First-principles data

Experiment gives TiAl (P4/mmm) a formation enthalpy of -72.7 kJ/mol. AM05 predicts that hexagonal titanium aluminide (TiAl) (P-6m2) has a formation energy of -0.3 eV/atom.
PBEsol+U predicts that a sheet of CrCoCl6 has a largest spin moment on one atom of 2.800 μB.
DFT (LDA) gives TaMo (Cmmm) a density of states within about 0.2 eV of the Fermi level of 0.703 states/eV per atom and a mean Fermi velocity of 6.699 10⁵ m/s.
MACE-MPA-0 (machine-learned potential) predicts that monoclinic AlSc5N6 (C2/m) has a volume of 11 Å³/atom.
DFT-PBEsol gives cubic HfZnF6 (Fm-3m) (-3.6% isotropic strain within the (110) plane) an energy relative to the unstrained cell of 18.80 meV/atom and a mean in-plane stress, positive in tension of -5.563 GPa.
DFT (LDA) predicts that Fe3Al (Fm-3m) has a lowest optical phonon at the zone centre (negative if imaginary) of 223.7 cm⁻¹.
Measurements on SiO2 (C2221) find a = 5.034, b = 8.755, c = 8.212 Å (diffraction, on the paper's own axes). Measurements on unstrained SiO2 (α-tridymite, C2221) find a density of 2.26 g/cm³. DFT-PBE gives orthorhombic tridymite (silica) (C222_1) (uniaxially strained by +1% along [100]) a lattice constant a of 5.084 Å, a lattice constant b of 8.891 Å, a lattice constant c of 8.425 Å, a density of 2.096 g/cm³, a mean distance to the nearest neighbour of 1.621 Å and a shortest distance from Si to its first shell of neighbours of 1.616 Å.
DFT-PBEsol predicts that tetragonal ordered BaZr0.5Ti0.5O3 (P4/mmm) has a lattice constant a of 5.764 Å, a lattice constant c of 4.112 Å, a density of 6.196 g/cm³, a mean distance to the nearest neighbour of 2.180 Å, a shortest distance from Zr to its first shell of neighbours of 2.056 Å and a longest distance from Zr to its first shell of neighbours of 2.103 Å.